DFT results

With AM05, we obtain for hexagonal ZrTaNb2N4 (space group P-6m2) (under uniaxial strain of -3% in the [0001] direction) a density of states within about 0.2 eV of the Fermi energy of 0.250 states/eV per atom.
Calculations on rhombohedral Sc3GaAlN5 (space group R3m) (with the lattice vectors of Sc3InAlN5) with HSE03 yield a calculated band gap of 1.72 eV.
Calculations on monoclinic LuNbO4 (space group P21) with PW91 yield a V/N of 12.0 Å³/atom.
With PBE, we obtain for rhombohedral CoCu2Al2 (space group R3m) (-1% biaxial strain parallel to (0001)) a V/N of 13.0 Å³/atom.
With PBE+D3(BJ), we obtain for trigonal InGaSeTe (space group P3m1) (+1.5% shear, axes [0001] and [11-20]) a mean NN distance of 2.642 angstrom, a minimum distance from Te to its nearest neighbors of 2.675 angstrom and a maximum distance from Te to its first-shell neighbors of 2.805 angstrom.
Calculations on cubic SrTiO3 (+4.5% biaxial strain parallel to (001)) with PET-OMat-S (machine-learned potential) yield an E(ε) − E(0) of 46.50 meV atom⁻¹ and a half-trace of the in-plane stress tensor (compression negative) of 12.29 GPa.
With LDA, we obtain for hexagonal TlScS2 (space group P63/mmc) (+2% biaxial strain parallel to (0001)) a V/N of 22.1 Å³/atom.
With PBE, we obtain for tetragonal NbTaCSi (space group P4/mmm) a density of states within about 0.2 eV of the Fermi energy of 0.517 states/eV per atom and an average v_F of 5.943 10⁵ m/s.
Calculations on trigonal GeScSb3S7 (space group P3m1) with rVV10 yield an elastic stiffness coefficient c13 of 20.92 GPa, an elastic stiffness coefficient c33 of 49.54 GPa and an elastic stiffness coefficient c44 of 17.39 GPa.
With PBE, we obtain for tetragonal Hf5V4Fe11 (space group I4/m) a highest spin magnetic moment among all atomic sites of 2.740 μ_B.
With PBE, we obtain for rhombohedral Mn3SnN (space group R-3m) (at p = 4 GPa) a volumetric strain of -3.740 %.
With AM05, we obtain for orthorhombic CuMnCl4 (space group Cmmm) (remark: doubtful: it relaxed to a cell whose proportions differ from the given one's by over 8%) a ΔE_f of -0.71 eV per atom.
With RPBE, we obtain for tetragonal Hf2ZrSnS8 (space group P-42m) (at p = 5 GPa) (remark: doubtful) a harmonic average of the effective mass of holes over crystal directions of 0.731 m_0.
Calculations on rhombohedral ordered AlP0.5As0.5 (space group R3m) (+2.4% shear, axes [0001] and [1-100]) with BLYP yield a calculated lowest direct bandgap of 1.923 eV.
With PBE, we obtain for marcasite FeS2 (space group Pnnm) (under uniaxial strain of -0.8% in the [001] direction) a lattice parameter a of 4.450 angstrom, a b lattice parameter of 5.414 angstrom, a length of lattice vector c of 3.363 angstrom, a ρ of 4.917 g/cm^3, a mean NN distance of 2.228 angstrom and a minimum distance from S to its nearest neighbors of 2.228 angstrom. In experiments on FeS2 (Pnnm), a = 4.445, b = 5.425, c = 3.386 Å (diffraction, on the paper's own axes). In experiments on unstrained FeS2 (orthorhombic, Pnnm), the density is 4.87 g/cm³.
Calculations on tetragonal TiNbCr2C2 (space group P4mm) (with the lattice vectors of TiWCr2C2) with PBE yield a density of states within about 0.2 eV of the Fermi energy of 0.408 states/eV per atom.
Calculations on monoclinic Mg2GeSiN4 (space group P21) with PET-OMAD-S (machine-learned potential) yield a V/N of 11.2 Å³/atom.
Calculations on orthorhombic BaSrZr2O6 (space group Pmm2) with PBEsol yield an effective mass of electrons of 0.57 m_0.
Calculations on Li8SiGeO8 (space group Amm2) with PBE yield a ΔE_f of -2.20 eV per atom.
With MACE-MPA-0 (machine-learned potential), we obtain for HgTi3 (space group Pm-3m) a lowest q = 0 optical phonon frequency ν_opt (minus sign if imaginary) of 114.0 1/cm.
Calculations on WMoS3Se (space group P3m1) with GW (G₀W₀@LDA) (remark: doubtful) yield a calculated lowest direct bandgap of 1.831 eV.
Calculations on Ti (space group R-3m) with LDA (remark: doubtful: it includes the strain energy of another functional's geometry) yield an energy relative to the P6/mmm phase of 50.01 meV atom⁻¹.
With LDA, we obtain for monoclinic ordered Sc0.5Ga0.5N (space group Cm) (remark: doubtful) an effective mass of electrons of 0.75 m_0.
Calculations on rhombohedral ordered Sn0.125Ge0.125Si0.75 (space group R3m) with PBE yield a B_0 of 75 GPa.